Simulation summary

| crystal | space group | system | theory | remark | result | measured |
|---|---|---|---|---|---|---|
| Cd2Sb2Te5 | No. 164 | +1.5% uniaxial strain along [11-20] | LDA | - | volume 29 Å³/atom | - |
| cuprous fluoride | No. 186 | - | AM05 | doubtful: it includes the strain energy of another functional's geometry | formation energy from the elements -0.8 eV atom⁻¹ | - |
| InGaP2 | Pmn21 | -2.25% biaxial strain in the (001) plane | PBE | - | volume 23 Å³/atom | - |
| TeMoN3F3 | Cm | - | PBEsol | - | formation energy from the elements -0.8 eV atom⁻¹ | - |
| cubic titanium monocarbide | - | +3% biaxial strain in the (111) plane | PET-OMat-S (machine-learned potential) | without LO-TO splitting | ω_max(Γ) 443 cm^-1 | - |
| Co6CuNi | No. 6 | - | PET-OMat-S (machine-learned potential) | - | volume 11 Å³/atom | - |
| bismuth antimonide | No. 216 | - | PBE+D3 | - | volume 44 Å³/atom | - |
| Hf2O6PbSr | No. 123 | - | PBEsol | - | density 9.002 g/cc; average nearest-neighbor distance 2.216 Å; lattice constant a 4.100 Å; cell length c 8.205 Å; average distance from the Pb site to its 12 nearest neighbors 2.922 Å | - |
| NbO6Pb2Ti | No. 123 | at 20 GPa | SevenNet-0 (machine-learned potential) | - | volume 12 Å³/atom | - |
| MoNbSe6V2 | No. 146 | - | PW91 | doubtful | net magnetic moment μ 0.2 μB/atom | - |
| Pb7S4Se3 | No. 160 | - | PBEsol | - | density 8.048 g/cc; average nearest-neighbor distance 2.978 Å; lattice constant a 4.230 Å; cell length c 72.52 Å | - |
| 4H-carbon | - | -0.8% uniaxial strain along [0001] | PBEsol | - | volume 6 Å³/atom | unstrained C (Fd-3m): volume = 5.67 Å³/atom (303 K, diffraction) |